DFT results

## Cr2GeC MAX phase in P63/mmc
DFT-HSE06 results
elastic constant C33: 260 GPa
elastic constant C44: 104 GPa
elastic constant C66: 91.5 GPa

## B1 SrO
vdW-DF2 results
elastic constant C33: 159 GPa
elastic constant C44: 53.8 GPa
elastic constant C66: 53.8 GPa
measured: C44 55.6 GPa (298 K)

## α-Ca
B3LYP results
elastic constant C33: 22.3 GPa
elastic constant C44: 15.8 GPa
elastic constant C66: 15.8 GPa
measured: C44 16.3 GPa (inelastic neutron scattering)

## scheelite LiYF4
vdW-DF2 results
elastic constant C33: 151 GPa
elastic constant C44: 37.8 GPa
elastic constant C66: 26.5 GPa
measured: C33 156 GPa (ultrasonic), C44 40.9 GPa (tetragonal, single crystal, 298 K), C66 17.7 GPa (tetragonal, single crystal, 298 K)

## CeNiC2 in Amm2
DFT-PBE results
elastic constant C33: 228 GPa
elastic constant C44: 104 GPa
elastic constant C66: 62.9 GPa

## Rh
DFT-r2SCAN results
elastic constant C33: 447 GPa
elastic constant C44: 196 GPa
elastic constant C66: 196 GPa
measured: C44 184 GPa (single crystal)

## BGO (Bi4Ge3O12)
DFT-r2SCAN results
elastic constant C33: 120 GPa
elastic constant C44: 44.0 GPa
elastic constant C66: 44.0 GPa
measured: C44 43.6 GPa (single crystal, 298 K)

## zinc-blende BP
r2SCAN+D3 results
elastic constant C33: 367 GPa
elastic constant C44: 202 GPa
elastic constant C66: 202 GPa
measured: C44 190 GPa (single crystal, picosecond interferometry at room temperature)

## NaCl-type SrSe
r2SCANh results
elastic constant C33: 105 GPa
elastic constant C44: 23.3 GPa
elastic constant C66: 23.3 GPa

## Zr2SnC MAX phase
HSEsol results
elastic constant C33: 256 GPa
elastic constant C44: 105 GPa
elastic constant C66: 94.5 GPa

## B2 CsBr
B3LYP results
elastic constant C33: 26.0 GPa
elastic constant C44: 3.6 GPa
elastic constant C66: 3.6 GPa
measured: C44 7.6 GPa (single crystal, 298 K, adiabatic)

## LiN3 in C2/m
vdW-DF-cx results
elastic constant C33: 142 GPa
elastic constant C44: 2.3 GPa
elastic constant C66: 22.1 GPa

## Ni3P in I-4
HSEsol results
elastic constant C33: 340 GPa
elastic constant C44: 83.8 GPa
elastic constant C66: 90.2 GPa

## CuSiO3·H2O in R-3
r2SCANh results
elastic constant C33: 181 GPa
elastic constant C44: 45.9 GPa
elastic constant C66: 44.0 GPa

## BaZnF4 in Cmc21
r2SCANh results
elastic constant C33: 87.1 GPa
elastic constant C44: 20.8 GPa
elastic constant C66: 30.1 GPa

## ZrGeO4 in I41/a
rev-vdW-DF2 results
elastic constant C33: 307 GPa
elastic constant C44: 74.2 GPa
elastic constant C66: 96.0 GPa